First-principles data

| formula | symmetry | system | functional | remark | result | measured |
|---|---|---|---|---|---|---|
| BiMn | #194 | (11-20) face, 4.3 Å film | DFT-PBE | - | density of states within about 0.4 eV of the Fermi level 0.708 states/eV per atom; spin polarisation near the Fermi level -3.42 %; largest spin moment on one atom 3.451 μB | - |
| Cu2O | Pn-3m | (111) surface, 5.0 Å film | DFT-PBE | - | ionization potential 5.24 eV | ionisation energy 5.78 eV ((111) face, 90 K, 6 eV laser photoemission) |
| TiTlCsF6 | #156 | - | DFT-PBEsol | - | formation energy -3.02 eV/atom | - |
| body-centered cubic Mo | - | (110) face, 6.7 Å film | optB86b-vdW | - | density of states within about 0.2 eV of the Fermi level 1.013 states/eV per atom | - |
| ThSb | Fm-3m | (001) surface, 15.7 Å film | r2SCAN+rVV10 | - | surface energy 0.82 J/m2 | - |
| Ni2LuYSb2 | #115 | - | DFT (LDA) | doubtful: the gap is so narrow that the bands may be inverted | electron effective mass 0.71 m_e | - |
| ordered Sc0.5In0.5N | #166 | substitutional Pb on the Sc site, 1 in 7 | DFT-PBE | doubtful: the moment doesn't fit the electron count, so bands are partly filled on this k-mesh | net spin moment of the cell 0.866 μB; largest spin moment on one atom 0.114 μB | - |
| In2NAs | #156 | - | PBE+D4 | doubtful: it includes the strain energy of another functional's geometry | formation energy 0.15 eV/atom | - |
| InGaZnO4 | R3m | (11-20) surface, 6.6 Å film | DFT (LDA) | - | ionization potential 6.61 eV | - |
| AlInScN3 | #164 | substitutional O on the N site (next to 6 In), 1 in 24 | DFT-PBE | - | substitution energy -2.50 eV | - |
| WGeSi | #107 | - | DFT-PBEsol | - | lowest optical phonon at the zone centre (negative if imaginary) 188.2 cm⁻¹ | - |
| CrN | #139 | substitutional O on the N site, 1 in 16 | DFT-PBEsol | - | lattice constant a 2.889 Å; lattice constant c 4.067 Å; mean distance from the doped site to its 6 nearest neighbours 2.115 Å; change in volume per atom 0.564 % | - |
| ordered AlAs0.5Sb0.5 | #160 | (11-20) face, 8.5 Å film | DFT-PBE | - | mean distance to the nearest neighbour 2.521 Å; distance between the film's outermost nuclei 7.283 Å; shortest distance between two atoms 2.458 Å | - |
| AlGaO3 | #161 | neutral Al on the Ga site, 40-atom cell, from the pure elements | DFT-PBEsol | - | formation energy -2.91 eV | - |
| WSSe | #8 | - | PBE+D3(BJ) | - | lattice constant a 12.66 Å; lattice constant b 3.218 Å; lattice constant c 5.570 Å; density 8.743 g/cm³; mean distance to the nearest neighbour 2.447 Å; β of the conventional cell 99.16 ° | - |
| ordered Hf0.5Zr0.5N | #187 | - | PET-OMat-S (machine-learned potential) | - | elastic constant C44 113.5 GPa | - |